Simulation summary

monoclinic Bi$_2$Ga$_4$S$_9$ (bismuth gallium sulfide) in P2$_1$/m by r2SCAN+rVV10 → density 5.20 g/cm³, energy above competing phases 73 meV/atom, cohesive energy 3.62 eV/atom
trigonal Li$_3$Ni$_4$Ge$_2$ (lithium nickel germanide) in P-3m1 by r2SCAN → energy of the cheapest swap of two unlike atoms 0.38 eV
orthorhombic ordered NbW$_{0.5}$Mo$_{0.5}$ in Immm, H$_{i}$ by revTPSS → change of the cell's net moment with one H atom added 0.00 μB
CrB-type NiPr, (010) surface plane by RPBE → adsorption energy of N by RPBE -0.64 eV
orthorhombic Ir$_3$B$_2$ (iridium boride) in Fdd2 by r2SCAN → volume 11.9 Å³ per atom
orthorhombic NiPdSi$_2$ (nickel palladium silicide) in Pmn2$_1$ by r2SCAN → density 6.85 g/cm³, energy above competing phases 67 meV/atom, cohesive energy 4.95 eV/atom, states at Fermi level 0.26 per eV per atom
hexagonal Ba-Ag-Cd compound BaAg$_3$Cd$_2$ in P6/mmm, (21-31) surface plane by r2SCAN → surface energy 0.70 J/m²
monoclinic BiSe$_2$ (bismuth selenide) in C2/m, neutral V$_{Bi}$ by r2SCAN+rVV10 → change of the net moment by a vacancy 0.00 μB
orthorhombic Hf$_2$CuGe$_4$ (hafnium copper germanide) in Cmcm by r2SCAN → bulk modulus 127 GPa
Ag3Zn4F12 in Im-3 by r2SCAN+rVV10 (remark: the magnetic order is undecided) → largest atomic moment 0.23 μB, magnetisation 0.05 T, size of the spin polarisation at Fermi level 100 %, lead of parallel spins over the best other order 0.0 meV per magnetic atom
alpha-AlLi$_3$H$_6$, (11-20) surface plane by r2SCAN → surface energy 0.45 J/m²
orthorhombic LiCs$_2$AsO$_4$ in Cmc2$_1$ by r2SCAN → formation energy -1.94 eV per atom
monoclinic Nb$_2$S (niobium sulfide) in C2/m, (001) surface plane by RPBE → adsorption energy of N by RPBE -0.13 eV
ScNi2Sb2 in P4/nmm by r2SCAN → volume 18.7 Å³ per atom
monoclinic Ag$_5$GeO$_4$ in P2$_1$/c by r2SCAN → volume 14.6 Å³ per atom [measured: volume 14.56 Å³/atom (diffraction)]
NdTe5 in Pnma by r2SCAN+D4 → bulk modulus 26 GPa
trigonal Pt-Al compound Pt$_2$Al$_3$ in P-3m1, (01-11) surface plane by RPBE (remark: on (01−11), next to Al) → energy of O2's fragments side by side in RPBE -4.88 eV
Ba2Zn3F10 in C2/m by DD-r2SCANH with spin-orbit coupling → excess of the least direct gap over the band gap by DD-r2SCANH 0.05 eV
AgAuTeS3 in P21/c by r2SCANh → calculated band gap 1.73 eV
trigonal Ca$_7$Ag$_{16}$GaTe$_{16}$ (calcium silver gallium telluride) in P-3m1 by HSEsol → volume 26.3 Å³ per atom
CuMg2AlSe4 in I-42m by r2SCAN → formation energy -1.09 eV per atom
hexagonal CePt$_2$B (cerium platinum boride) in P6$_2$22 by r2SCAN → density 12.99 g/cm³, energy above competing phases -10 meV/atom, cohesive energy 6.37 eV/atom, states at Fermi level 0.36 per eV per atom
hexagonal TaWN$_2$ (tantalum tungsten nitride) in P-6m2 by r2SCAN → shear modulus 209 GPa, Young's modulus 529 GPa
rhombohedral Ag-In compound Ag$_6$In in R-3 by r2SCAN → volume 18.1 Å³ per atom
sulvanite-type TaCu$_3$Te$_4$ by HSE06 → calculated least direct gap 2.28 eV, calculated band gap with spin-orbit coupling 1.67 eV
monoclinic Al$_7$AuCd$_{16}$Ag$_8$O$_{32}$ in C2 by r2SCAN → volume 14.3 Å³ per atom
cubic YTh$_3$As$_4$ (yttrium thorium arsenide) in Pm-3m by r2SCAN → bulk modulus 101 GPa
orthorhombic Cr$_3$BO$_6$ in Pnma by HSE06 → calculated least direct gap 4.26 eV
rhombohedral MgZnTi$_2$O$_6$ (magnesium zinc titanium oxide) in R3 by G0W0 with spin-orbit coupling → calculated band gap 5.40 eV
monoclinic MnRuSb$_6$ (manganese ruthenium antimonide) in C2/m by r2SCAN (remark: the magnetic order is undecided) → largest atomic moment 3.46 μB, magnetisation 0.17 T, size of the spin polarisation at Fermi level 16 %, lead of parallel spins over the best other order 2 meV per magnetic atom
Fe2Ge3O8 in P43212 by r2SCAN+U → volume 11.0 Å³ per atom
Mn3WO6 in R3 by r2SCAN → largest atomic moment 4.09 μB, magnetisation 0.00 T, lead of parallel spins over the best other order -64 meV per magnetic atom [measured: ordered moment 4.2 μB (Ni3TeO6-type, for Mn, 5 K, neutron powder diffraction)]